Calculated properties

- Bi₂SiO₅ (Cmc2₁, #36): r²SCAN+D4 volume per atom 13.8 Å3/atom
- LiMg₃Zn (R3m, #160): r²SCAN volume per atom 18.9 Å3/atom
- Sn8Si(SCN)7NSF8 (Cm): HSE06+D3 volume per atom 19.5 Å3/atom
- Ag₃Mn(IO₃)₆ (P1̄, #2): r²SCAN volume per atom 14.9 Å3/atom; vs experiment: volume 14.88 Å³/atom (293 K, diffraction)